{"compound": "rhombohedral TiF (titanium monofluoride)", "space_group": "R3̄m", "method": "rVV10", "atomic volume [Å³/atom]": 13.4}
{"compound": "hexagonal MgCu₃Ga₂", "space_group": "P6₃/mmc", "method": "PET-OMat-S (machine-learned potential)", "atomic volume [Å³/atom]": 14.6}
{"compound": "orthorhombic PdCu₅Ag₃", "space_group": "Imm2", "method": "GGA-PBEsol", "atomic volume [Å³/atom]": 13.6}
{"compound": "monoclinic Cu₃Al₂InSe₆", "space_group": "C2", "method": "PET-MAD-S 1.6+D3(BJ) (machine-learned potential)", "atomic volume [Å³/atom]": 21.9}
{"compound": "Ba4ZnHgO6", "space_group": "Cc", "method": "GGA-PBEsol", "atomic volume [Å³/atom]": 17.9}
{"compound": "orthorhombic Ta₂Rh₃", "space_group": "Fdd2", "method": "PET-MAD-S 1.6 (machine-learned potential)", "atomic volume [Å³/atom]": 15.4}
{"compound": "MnFe3Ni", "space_group": "I4mm", "method": "MEAM (force field)", "atomic volume [Å³/atom]": 11.8}
{"compound": "orthorhombic ZnSiO₃ (zinc metasilicate)", "space_group": "Amm2", "method": "rigid-ion Morse (force field)", "atomic volume [Å³/atom]": 12.7, "measured": "ZnSiO3 (C2/c): volume = 11.05 Å³/atom (diffraction)"}
{"compound": "orthorhombic ScNiP", "space_group": "Pnma", "method": "GGA-PBEsol", "atomic volume [Å³/atom]": 13.6}
{"compound": "hexagonal Ta₄Cu₃", "space_group": "P6/mmm", "method": "HSEsol", "atomic volume [Å³/atom]": 14.9}
{"compound": "Fe2Pt2Pd5", "space_group": "C2/m", "method": "GGA-PBEsol", "atomic volume [Å³/atom]": 14.1}
{"compound": "LaCdGa3", "space_group": "F222", "method": "BEEF-vdW", "atomic volume [Å³/atom]": 22.4}
{"compound": "tetragonal Y₂NiN₂", "space_group": "I4/mmm", "method": "GGA-PBEsol", "atomic volume [Å³/atom]": 13.9}
{"compound": "cubic Cu₂P", "space_group": "Fm3̄m", "method": "MACE-MPA-0 (machine-learned potential)", "atomic volume [Å³/atom]": 14.0}
{"compound": "monoclinic Co₃PdNi₆", "space_group": "P2₁/m", "method": "r²SCAN", "atomic volume [Å³/atom]": 11.1}
{"compound": "cubic ScV₃Ir₁₂", "space_group": "Im3̄m", "method": "PET-OMat-S (machine-learned potential)", "atomic volume [Å³/atom]": 14.4}
{"compound": "monoclinic LaY₃Ni₄O₁₀", "space_group": "Pm", "method": "r²SCAN", "atomic volume [Å³/atom]": 11.8}
{"compound": "Hf4SiGe3", "space_group": "Pm-3m", "method": "PET-OMAD-S (machine-learned potential)", "atomic volume [Å³/atom]": 19.1}
{"compound": "monoclinic Mg₄NbSbAs₆", "space_group": "Cm", "method": "PET-MAD-S 1.6+D3(BJ) (machine-learned potential)", "atomic volume [Å³/atom]": 26.6}
{"compound": "Ba2CuPd5O8", "space_group": "P-4m2", "method": "MACE-MPA-0 (machine-learned potential)", "atomic volume [Å³/atom]": 13.5}
{"compound": "Sn2GeZnO4", "space_group": "Pm", "method": "LDA", "atomic volume [Å³/atom]": 16.0}
{"compound": "rhombohedral SrNiF₆", "space_group": "R3̄m", "method": "r²SCAN", "atomic volume [Å³/atom]": 12.1, "measured": "volume = 12.02 Å³/atom (diffraction)"}
{"compound": "orthorhombic SrScAgSeTe₂", "space_group": "Cmcm", "method": "r²SCAN", "atomic volume [Å³/atom]": 27.5}
{"compound": "tetragonal Mg₃Zr₄", "space_group": "I4/mmm", "method": "r²SCAN", "atomic volume [Å³/atom]": 23.1}